{"formula": "Li2TaNbS6", "sg": "R3, #146", "xc": "HSE06@PBE", "calculated band gap [eV]": 1.77}
{"formula": "NbSiC2", "sg": "P3m1, #156", "case": "P3m1 ordered phase, 12% dissimilar pairs", "xc": "GGA-PBE", "density [g/cm³]": 4.878, "mean distance to the nearest neighbour [Å]": 1.975, "lattice constant a [Å]": 3.227, "lattice constant c [Å]": 21.89}
{"formula": "wurtzite GaAs", "sg": "P63mc", "experiment": "GaAs (F-43m): formation enthalpy -17 kcal/mol (298 K)", "xc": "GGA-PBEsol", "energy of formation [eV per atom]": -0.31}
{"formula": "ScGe2SbS5", "sg": "P3m1", "xc": "rev-vdW-DF2", "remark": "doubtful", "hole mass (harmonic mean over directions) [m_e]": 1.261}
{"formula": "Cs2AgSbCl6 double perovskite", "sg": "Fm-3m", "case": "+5.4% shear strain between [110] and [001]", "xc": "PET-OMAD-S (machine-learned potential)", "energy relative to the unstrained cell [meV/atom]": 2.335, "shear stress [GPa]": 0.471}
{"formula": "Zn2TiSnO6", "sg": "R3, #146", "case": "uniaxial strain ∥ [0001]: +1.5%", "xc": "GGA-PBEsol", "remark": "doubtful", "hole mass (harmonic mean over directions) [m_e]": 3.625}
{"formula": "GeSi9", "sg": "R3m, #160", "case": "uniaxial strain ∥ [1-100]: -1%", "xc": "GGA-PBE", "calculated band gap [eV]": 0.42}
{"formula": "cubic Na3SbSe4", "case": "+2% (001) biaxial strain, out-of-plane dimension fixed", "xc": "HSE03", "calculated band gap [eV]": 1.69}
{"formula": "TaSi2CGe2", "sg": "Imm2, #44", "xc": "GGA-PBE", "density of states within about 0.2 eV of the Fermi level [states/eV per atom]": 0.320}
{"formula": "Pb3SO6", "sg": "Cmcm, #63", "xc": "DFT-LDA", "remark": "doubtful", "hole mass (harmonic mean over directions) [m_e]": 3.706}
{"formula": "ZrGeSi2O8", "sg": "P2/m, #10", "xc": "GGA-PBE", "lattice constant a [Å]": 4.466, "lattice constant b [Å]": 2.890, "lattice constant c [Å]": 9.001, "density [g/cm³]": 4.975, "mean distance to the nearest neighbour [Å]": 1.847, "β of the conventional cell [°]": 90.88}
{"formula": "BaTiO2S", "sg": "Pmm2, #25", "xc": "GGA-PBEsol", "remark": "doubtful", "mean electron mass [electron masses]": 0.49}
{"formula": "Na3CaYSe4", "sg": "P-43m, #215", "xc": "SevenNet-l3i5 (machine-learned potential)", "volume [Å³ per atom]": 31.5}
{"formula": "HfZrNi2Sn2", "sg": "R3m, #160", "case": "uniaxial strain ∥ [0001]: -1%", "xc": "DFT-LDA", "calculated band gap [eV]": 0.40}
{"formula": "VGe2Sb", "sg": "P3m1, #156", "case": "at a pressure of 2 GPa", "xc": "r²SCAN+D3(BJ)", "volume [Å³ per atom]": 21.7}
{"formula": "Mg3RhFeO6", "sg": "C2/c", "xc": "PBE+U", "volume [Å³ per atom]": 11.3}
{"formula": "HgAlGaS4", "sg": "P2, #3", "case": "[010], [100] shear strain component = +3%", "xc": "GGA-PBEsol", "energy relative to the unstrained cell [meV/atom]": 2.045, "shear stress [GPa]": 0.985}
{"formula": "NbWSe4", "case": "2D sheet", "xc": "PBE+SOC", "density of states within about 0.2 eV of the Fermi level [states/eV per atom]": 0.578}
{"formula": "In4Ga2P3As3", "sg": "Cm", "xc": "r²SCAN+D3(BJ)", "mean electron mass [electron masses]": 0.05}
{"formula": "Bi2FeAlO6", "sg": "R3, #146", "xc": "GGA-PBE", "remark": "not the ground state", "energy of formation [eV per atom]": -1.63}
{"formula": "InAl5Sb6", "sg": "Cm", "xc": "SevenNet-0 (machine-learned potential)", "volume [Å³ per atom]": 31.2}
{"formula": "InGa2Al3As6", "sg": "Cm, #8", "xc": "PET-MAD-S 1.6 (machine-learned potential)", "energy of formation [eV per atom]": -0.51}
{"formula": "Hf3ZrO8", "sg": "Pmm2, #25", "case": "uniaxial strain ∥ [010]: +1%", "xc": "SevenNet-l3i5 (machine-learned potential)", "volume [Å³ per atom]": 11.4}
{"formula": "VSnS2Se2", "sg": "P3m1", "xc": "rev-vdW-DF2", "density of states within about 0.2 eV of the Fermi level [states/eV per atom]": 0.415, "spin polarisation near the Fermi level [%]": 77.02, "largest spin moment on one atom [μB]": 1.177}
{"formula": "SiGe", "sg": "I-4m2", "case": "on the lattice of SiSn", "xc": "DFT-LDA", "density of states within about 0.2 eV of the Fermi level [states/eV per atom]": 0.456}
{"formula": "10H-SiC", "sg": "P3m1, #156", "case": "at a pressure of 5 GPa", "experiment": "SiC (P3m1) at ambient pressure: volume 10.34 Å³/atom (diffraction)", "xc": "r2SCAN meta-GGA", "volume [Å³ per atom]": 10.1}
{"formula": "LaBiSc2O6", "sg": "P-3m1, #164", "xc": "MACE-MPA-0 (machine-learned potential)", "energy of formation [eV per atom]": -3.05}
{"formula": "SrCaRu2O6", "sg": "Fm-3m, #225", "xc": "GGA-PBE", "lattice constant a [Å]": 7.883, "density [g/cm³]": 5.774, "mean distance to the nearest neighbour [Å]": 2.134}
{"formula": "alpha-Zn3P2", "sg": "P42/nmc", "case": "-2% uniaxial strain along [110]", "experiment": "unstrained Zn3P2 (tetragonal D5_9 type, P42/nmc): density 4.55 g/cm³; unstrained Zn3P2 (tetragonal, P42/nmc): a = 8.097, c = 11.45 Å", "xc": "GGA-PBE", "lattice constant a [Å]": 8.072, "lattice constant c [Å]": 11.50, "density [g/cm³]": 4.576, "mean distance to the nearest neighbour [Å]": 2.364, "shortest distance from Zn to its first shell of neighbours [Å]": 2.335, "longest distance from Zn to its first shell of neighbours [Å]": 2.617}
{"formula": "GaGeSbTe4", "sg": "I-4m2, #119", "xc": "r2SCAN meta-GGA", "energy of formation [eV per atom]": -0.01}
{"formula": "10H-ZnS", "sg": "P6_3mc, #186", "experiment": "ZnS (sphalerite, F-43m): band gap 3.6 eV (at Γ)", "xc": "HSE06@PBE", "calculated band gap [eV]": 3.42}
{"formula": "Ge3C5", "sg": "P-43m, #215", "xc": "GGA-PBE", "mean electron mass [electron masses]": 0.34}